Computed values

Within HSEsol, anti-Ruddlesden–Popper Ba$_{4}$As$_{2}$O (space group I4/mmm, tetragonal) is found to have a calculated smallest direct gap of 1.14 eV, a calculated fundamental gap including spin–orbit effects of 1.04 eV, a theoretical density of 5.34 g/cm3 and a formation energy ΔE$_{cp}$ relative to the most competing phases of -16 meV per atom. Ba2GeN2 (space group P42/mbc) was studied in DFT-HSE06, where its calculated smallest direct gap equals 0.31 eV. Within DFT-HSE06, kyawthuite (BiSbO$_{4}$) is found to have a calculated smallest direct gap of 4.39 eV and a calculated fundamental gap including spin–orbit effects of 4.07 eV. Within DFT-HSE06, orthorhombic LiSiB (space group Pnma, orthorhombic) is found to have a calculated smallest direct gap of 1.43 eV. NaMgAl2SbTe3 (space group Cm, No. 8) was studied in DFT-HSE06, where its calculated smallest direct gap equals 2.15 eV and its calculated fundamental gap including spin–orbit effects equals 2.05 eV. trigonal Li$_{2}$SrS$_{2}$ (space group P$\bar{3}$m1, trigonal) was studied in DFT-HSE06, where its calculated smallest direct gap equals 4.87 eV. Na2TlVO4 (space group I-42m) was studied in DFT-HSE06, where its calculated smallest direct gap equals 4.44 eV. Within DFT-HSE06, InAl4N5 (space group I-4) is found to have a calculated smallest direct gap of 4.16 eV, a calculated fundamental gap including spin–orbit effects of 4.15 eV, a theoretical density of 4.33 g/cm3 and a formation energy ΔE$_{cp}$ relative to the most competing phases of 59 meV per atom. Experiment gives Al0.8In0.2N (alloy, P63mc) a band gap of 4.24 eV (film, along c, 300 K, spectroscopic ellipsometry) and a band gap of 4.44 eV (film, in the basal plane, 300 K, spectroscopic ellipsometry).